First-principles data

Task: estimate the GLLB-SC result for a two-dimensional structure of ordered W0.5Mo0.5Se2 (+2.25% uniaxial strain along the shortest lattice vector, other dimensions fixed).
Answer: mh* (harmonic average over directions) 0.499 m₀

Q: What does PBE give for NbWO4 (Cmmm) (-1.2% biaxial strain in the (001) plane)?
A: The unit-cell parameter a is 6.953 Å, the b lattice parameter is 7.016 Å, the c-axis lattice parameter is 2.828 Å, the crystal density is 8.204 g/cm^3, the mean NN distance is 1.993 Å and the shortest W–neighbor distance in the first coordination shell is 1.959 Å.

Task: estimate the r2SCAN result for Al2RhRu (P2/m, #10) (P2/m site ordering).
Answer: density of states N(E) averaged over approximately EF ± 0.4 eV 0.324 states/eV per atom and relative energy vs. Pm ordering 3.666 meV atom⁻¹

Q: What does PET-OMat-S (machine-learned potential) give for AgHf2In (P4mm, #99)?
A: The volume is 21.2 Å³/atom.

Q: What does PBEsol give for ILuS4Ti2 (P4/mmm, #123)?
A: The crystal density is 4.501 g/cm^3, the mean NN distance is 2.439 Å, the unit-cell parameter a is 4.642 Å, the c-axis lattice parameter is 9.004 Å and the average distance from the Lu site to its 8 nearest neighbors is 2.825 Å.

Q: What does PBEsol give for O3PbTi (R3m, #160)?
A: The volume is 12.3 Å³/atom.
Experimentally, O3PbTi (P4mm) has a volume of 12.62 Å³/atom (298 K, diffraction).

Q: What does PET-OMat-S (machine-learned potential) give for Ge2TiV (Pmmm, #47) (P = 1.5 GPa)?
A: The volume is 15.2 Å³/atom.

Task: estimate the r2SCAN result for ordered Si1.5Ge0.5C (Cm, #8).
Answer: unit-cell parameter a 12.10 Å, b lattice parameter 3.293 Å, c-axis lattice parameter 8.295 Å, crystal density 3.784 g/cm^3, mean NN distance 1.976 Å and interaxial angle β in the conventional cell 106.2 °

Task: estimate the PBEsol result for CsGaOS (Pmm2, #25) (lattice fixed to that of CsGaOSe).
Answer: mean NN distance 2.294 Å and average distance from the S site to its 2 nearest neighbors 2.357 Å

Task: estimate the MACE-MPA-0 (machine-learned potential) result for HfZrNb2O8 (Pmm2) (+2.25% biaxial strain in the (001) plane).
Answer: volume 11.6 Å³/atom

Q: What does WC give for Ti2RuFeO6 (R3)?
A: The total magnetic moment per atom is 0.40 μB per atom.

Q: What does PBE give for Fe3O5 (Amm2, #38) ([010]–[100] shear strain: +4.5%)?
A: The mean NN distance is 1.881 Å, the shortest O–neighbor distance in the first coordination shell is 1.822 Å and the longest O–X distance (X = first-shell neighbor) is 2.115 Å.

Task: estimate the PBE result for FeSiAs (F-43m).
Answer: minimum optical phonon frequency ω_min at the Γ point (imaginary modes negative) 171.3 cm^-1

Q: What does vdW-DF-cx give for Br2P2PtZr (Pm, #6) (remark: doubtful: the gap is so narrow that the bands may be crossed or inverted)?
A: The calculated bandgap is 0.14 eV.

Task: estimate the rigid-ion Morse (force field) result for Ge2O8SiZr (Immm, #71).
Answer: volume 10.0 Å³/atom

Task: estimate the PBEsol result for CaF2O2Ti (R3m, #160) (remark: doubtful).
Answer: mh* (harmonic average over directions) 2.695 m₀

Task: estimate the HSE06@PBE result for a two-dimensional structure of Hf2S4Se2Zr (uniaxial strain of +3.2% parallel to the shortest primitive vector).
Answer: calculated bandgap 2.04 eV

Q: What does PBEsol give for ordered Si0.25Ge1.75Mo (Pm, #6) (ε_biax = +4.5% in the (001) plane)?
A: The volume is 16.3 Å³/atom.

Q: What does PET-OMat-S (machine-learned potential) give for MnNi2Pt (Pmmm, #47) (uniaxial [001] strain of +1%)?
A: The volume is 12.7 Å³/atom.

Q: What does PBE give for ordered AlSb0.75As0.25 (Amm2, #38) (ε_biax = +0.8% in the (001) plane)?
A: The minimum optical phonon frequency ω_min at the Γ point (imaginary modes negative) is 51.84 cm^-1.

Q: What does r2SCAN give for Si4TaTi (F222, #22) ((010) plane strained biaxially by +2%, remaining dimensions unchanged) (remark: doubtful)?
A: The E_strain is 17.22 meV atom⁻¹.

Q: What does r2SCAN give for 19H-CSi?
A: The calculated bandgap is 2.35 eV.
In experiments on CSi (2H, P63mc), the band gap is 3.3 eV.

Q: What does PBEsol give for Ag3Au5Sn8 (P-3m1, #164)?
A: The ΔHf is -0.15 eV/atom.

Task: estimate the PBE result for HfN (P63/mmc, #194) (initial symmetry P63/mmc) (remark: doubtful: it includes the strain energy of another functional's geometry).
Answer: ΔHf -1.63 eV/atom
Experiment gives HfN (B1, Fm-3m) a formation enthalpy of -88.2 kcal/mol (298 K).